First-principles data

formula & symmetry & theory & result & experiment \\
\hline
SrZn$_{4}$Ga$_{2}$ & Cmmm & r²SCAN & plasma frequency 6.23 eV; rms Fermi velocity 10.1 ×10⁵ m/s; resistivity times mean free path 13.3 ×10⁻¹⁶ Ω m²; lowest plasma frequency 5.80 eV; highest plasma frequency 6.49 eV; resistivity times mean free path along best axis 12.3 ×10⁻¹⁶ Ω m² & - \\
ZrCu4Zn4 & I4/mmm & r²SCAN & plasma frequency 5.39 eV; rms Fermi velocity 6.57 ×10⁵ m/s; resistivity times mean free path 11.7 ×10⁻¹⁶ Ω m²; lowest plasma frequency 4.22 eV; highest plasma frequency 7.19 eV; resistivity times mean free path along best axis 7.08 ×10⁻¹⁶ Ω m² & - \\
Y$_{6}$Zn$_{5}$Sn & Cmmm & r²SCAN & plasma frequency 2.66 eV; rms Fermi velocity 2.73 ×10⁵ m/s; resistivity times mean free path 21.9 ×10⁻¹⁶ Ω m²; lowest plasma frequency 2.16 eV; highest plasma frequency 3.01 eV; resistivity times mean free path along best axis 17.5 ×10⁻¹⁶ Ω m² & - \\
Au$_{4}$Sb & Imma & r²SCAN & plasma frequency 5.31 eV; rms Fermi velocity 8.38 ×10⁵ m/s; resistivity times mean free path 15.6 ×10⁻¹⁶ Ω m²; lowest plasma frequency 4.19 eV; highest plasma frequency 5.90 eV; resistivity times mean free path along best axis 12.8 ×10⁻¹⁶ Ω m² & - \\
La2CuSn3 & Cm & r²SCAN & plasma frequency 2.38 eV; rms Fermi velocity 3.14 ×10⁵ m/s; resistivity times mean free path 29.7 ×10⁻¹⁶ Ω m²; lowest plasma frequency 2.00 eV; highest plasma frequency 2.71 eV; resistivity times mean free path along best axis 21.7 ×10⁻¹⁶ Ω m² & - \\
MgAuP & P3m1 & r²SCAN & plasma frequency 3.94 eV; rms Fermi velocity 8.07 ×10⁵ m/s; resistivity times mean free path 25.9 ×10⁻¹⁶ Ω m²; lowest plasma frequency 3.50 eV; highest plasma frequency 4.15 eV; resistivity times mean free path along best axis 24.6 ×10⁻¹⁶ Ω m² & - \\
Ba3PdAg & Cmcm & r²SCAN & plasma frequency 2.25 eV; rms Fermi velocity 3.40 ×10⁵ m/s; resistivity times mean free path 35.4 ×10⁻¹⁶ Ω m²; lowest plasma frequency 1.69 eV; highest plasma frequency 3.02 eV; resistivity times mean free path along best axis 20.2 ×10⁻¹⁶ Ω m² & - \\
FeZn13 & C2/m & r²SCAN & plasma frequency 4.91 eV; rms Fermi velocity 7.54 ×10⁵ m/s; resistivity times mean free path 17.4 ×10⁻¹⁶ Ω m²; lowest plasma frequency 4.56 eV; highest plasma frequency 5.08 eV; resistivity times mean free path along best axis 16.2 ×10⁻¹⁶ Ω m² & - \\
CoRh$_{3}$ & P6$_{3}$/mmc & r²SCAN & plasma frequency 5.46 eV; rms Fermi velocity 4.48 ×10⁵ m/s; resistivity times mean free path 7.95 ×10⁻¹⁶ Ω m²; lowest plasma frequency 4.87 eV; highest plasma frequency 5.73 eV; resistivity times mean free path along best axis 7.45 ×10⁻¹⁶ Ω m² & - \\
Ti$_{4}$FeIr & P4/mmm & r²SCAN & plasma frequency 3.70 eV; rms Fermi velocity 3.34 ×10⁵ m/s; resistivity times mean free path 12.4 ×10⁻¹⁶ Ω m²; lowest plasma frequency 2.75 eV; highest plasma frequency 4.09 eV; resistivity times mean free path along best axis 10.1 ×10⁻¹⁶ Ω m² & - \\
ordered CoTe$_{0.5}$Se$_{1.5}$ & C2/m & r2SCAN+rVV10 & plasma frequency 3.39 eV; rms Fermi velocity 4.24 ×10⁵ m/s; resistivity times mean free path 19.4 ×10⁻¹⁶ Ω m²; lowest plasma frequency 2.33 eV; highest plasma frequency 4.32 eV; resistivity times mean free path along best axis 11.6 ×10⁻¹⁶ Ω m² & - \\
Mn$_{5}$Pd$_{6}$In & P2/m & r²SCAN & plasma frequency 2.46 eV; rms Fermi velocity 2.78 ×10⁵ m/s; resistivity times mean free path 25.7 ×10⁻¹⁶ Ω m²; lowest plasma frequency 2.28 eV; highest plasma frequency 2.56 eV; resistivity times mean free path along best axis 23.8 ×10⁻¹⁶ Ω m² & - \\
NbCoAuZn & P4mm & r²SCAN & plasma frequency 4.97 eV; rms Fermi velocity 5.94 ×10⁵ m/s; resistivity times mean free path 12.7 ×10⁻¹⁶ Ω m²; lowest plasma frequency 3.63 eV; highest plasma frequency 5.52 eV; resistivity times mean free path along best axis 10.1 ×10⁻¹⁶ Ω m² & - \\
Y3Cu2Zn4 & C2/m & r²SCAN & plasma frequency 4.62 eV; rms Fermi velocity 4.48 ×10⁵ m/s; resistivity times mean free path 11.5 ×10⁻¹⁶ Ω m²; lowest plasma frequency 4.22 eV; highest plasma frequency 5.07 eV; resistivity times mean free path along best axis 10.5 ×10⁻¹⁶ Ω m² & - \\
Li$_{7}$Pb$_{2}$ & P$\bar{3}$m1 & r²SCAN & plasma frequency 3.71 eV; rms Fermi velocity 6.62 ×10⁵ m/s; resistivity times mean free path 24.7 ×10⁻¹⁶ Ω m²; lowest plasma frequency 2.62 eV; highest plasma frequency 4.15 eV; resistivity times mean free path along best axis 20.3 ×10⁻¹⁶ Ω m² & - \\
Y$_{2}$Pt$_{3}$Al & P6$_{3}$/mmc & r²SCAN & plasma frequency 3.47 eV; rms Fermi velocity 4.21 ×10⁵ m/s; resistivity times mean free path 18.6 ×10⁻¹⁶ Ω m²; lowest plasma frequency 2.79 eV; highest plasma frequency 4.52 eV; resistivity times mean free path along best axis 11.5 ×10⁻¹⁶ Ω m² & - \\
SrCaRh$_{2}$N$_{2}$ & P$\bar{4}$m2 & r²SCAN & plasma frequency 5.15 eV; rms Fermi velocity 6.73 ×10⁵ m/s; resistivity times mean free path 12.8 ×10⁻¹⁶ Ω m²; lowest plasma frequency 2.25 eV; highest plasma frequency 6.10 eV; resistivity times mean free path along best axis 9.26 ×10⁻¹⁶ Ω m² & - \\
CuV2Se2S2 & F-43m & r²SCAN & plasma frequency 0.69 eV; rms Fermi velocity 1.33 ×10⁵ m/s; resistivity times mean free path 205 ×10⁻¹⁶ Ω m²; spin polarisation of current -85 % & - \\
Y2FeAu & P4/mmm & r²SCAN & plasma frequency 3.36 eV; rms Fermi velocity 3.47 ×10⁵ m/s; resistivity times mean free path 18.2 ×10⁻¹⁶ Ω m²; lowest plasma frequency 2.30 eV; highest plasma frequency 3.79 eV; resistivity times mean free path along best axis 14.9 ×10⁻¹⁶ Ω m² & - \\
Ba$_{8}$RhPt$_{2}$Au & P2/m & r²SCAN & plasma frequency 1.52 eV; rms Fermi velocity 3.35 ×10⁵ m/s; resistivity times mean free path 76.8 ×10⁻¹⁶ Ω m²; lowest plasma frequency 1.29 eV; highest plasma frequency 1.67 eV; resistivity times mean free path along best axis 63.1 ×10⁻¹⁶ Ω m² & - \\
ordered Hf$_{0.25}$Ti$_{0.75}$Fe & P4/mmm & r²SCAN & plasma frequency 2.98 eV; rms Fermi velocity 5.02 ×10⁵ m/s; resistivity times mean free path 29.5 ×10⁻¹⁶ Ω m²; lowest plasma frequency 2.93 eV; highest plasma frequency 3.08 eV; resistivity times mean free path along best axis 27.7 ×10⁻¹⁶ Ω m² & - \\
Ca$_{4}$Y$_{3}$ScTe$_{8}$ & R$\bar{3}$m & r2SCAN+rVV10 & plasma frequency 3.54 eV; rms Fermi velocity 5.65 ×10⁵ m/s; resistivity times mean free path 23.5 ×10⁻¹⁶ Ω m²; lowest plasma frequency 2.82 eV; highest plasma frequency 3.85 eV; resistivity times mean free path along best axis 20.1 ×10⁻¹⁶ Ω m² & - \\
Co$_{3}$PdN & Pm$\bar{3}$m & r²SCAN & plasma frequency 2.91 eV; rms Fermi velocity 2.04 ×10⁵ m/s; resistivity times mean free path 14.6 ×10⁻¹⁶ Ω m²; spin polarisation of current 3 % & - \\
V6WMo3 & P21/m & r²SCAN & plasma frequency 5.29 eV; rms Fermi velocity 4.27 ×10⁵ m/s; resistivity times mean free path 8.65 ×10⁻¹⁶ Ω m²; lowest plasma frequency 5.15 eV; highest plasma frequency 5.40 eV; resistivity times mean free path along best axis 8.34 ×10⁻¹⁶ Ω m² & - \\
hcp In & P63/mmc & r²SCAN & plasma frequency 10.35 eV; rms Fermi velocity 15.6 ×10⁵ m/s; resistivity times mean free path 7.35 ×10⁻¹⁶ Ω m²; lowest plasma frequency 10.05 eV; highest plasma frequency 10.92 eV; resistivity times mean free path along best axis 6.60 ×10⁻¹⁶ Ω m² & In (I4/mmm): plasma energy 10.9 eV (unrestricted Drude plus two-Lorentz fit) \\
Ba$_{2}$PaZrO$_{6}$ & P4/mmm & r²SCAN & plasma frequency 1.21 eV; rms Fermi velocity 1.30 ×10⁵ m/s; resistivity times mean free path 103 ×10⁻¹⁶ Ω m²; lowest plasma frequency 0.38 eV; highest plasma frequency 1.46 eV; resistivity times mean free path along best axis 85.0 ×10⁻¹⁶ Ω m² & - \\
anti-Th3P4-type La$_{4}$Bi$_{3}$ & - & r2SCAN+rVV10 & plasma frequency 1.22 eV; rms Fermi velocity 1.69 ×10⁵ m/s; resistivity times mean free path 65.6 ×10⁻¹⁶ Ω m²; spin polarisation of current 17 % & - \\
VIrGe & P$\bar{6}$m2 & r²SCAN & plasma frequency 4.15 eV; rms Fermi velocity 3.97 ×10⁵ m/s; resistivity times mean free path 12.8 ×10⁻¹⁶ Ω m²; lowest plasma frequency 2.93 eV; highest plasma frequency 4.64 eV; resistivity times mean free path along best axis 10.3 ×10⁻¹⁶ Ω m² & - \\
La$_{2}$YMgCo & P4/mmm & r²SCAN & plasma frequency 3.46 eV; rms Fermi velocity 3.07 ×10⁵ m/s; resistivity times mean free path 14.0 ×10⁻¹⁶ Ω m²; lowest plasma frequency 3.43 eV; highest plasma frequency 3.47 eV; resistivity times mean free path along best axis 13.8 ×10⁻¹⁶ Ω m² & - \\
Pt$_{8}$In$_{2}$Bi & P4/mmm & r²SCAN & plasma frequency 3.23 eV; rms Fermi velocity 3.78 ×10⁵ m/s; resistivity times mean free path 21.4 ×10⁻¹⁶ Ω m²; lowest plasma frequency 3.08 eV; highest plasma frequency 3.31 eV; resistivity times mean free path along best axis 19.8 ×10⁻¹⁶ Ω m² & - \\
Fe$_{2}$Ni & Immm & r²SCAN & plasma frequency 6.74 eV; rms Fermi velocity 6.12 ×10⁵ m/s; resistivity times mean free path 8.51 ×10⁻¹⁶ Ω m²; lowest plasma frequency 6.42 eV; highest plasma frequency 7.04 eV; resistivity times mean free path along best axis 6.99 ×10⁻¹⁶ Ω m² & - \\
Ni$_{2}$Pd$_{4}$P$_{3}$ & Amm2 & r²SCAN & plasma frequency 3.88 eV; rms Fermi velocity 3.74 ×10⁵ m/s; resistivity times mean free path 13.9 ×10⁻¹⁶ Ω m²; lowest plasma frequency 3.62 eV; highest plasma frequency 4.16 eV; resistivity times mean free path along best axis 13.3 ×10⁻¹⁶ Ω m² & - \\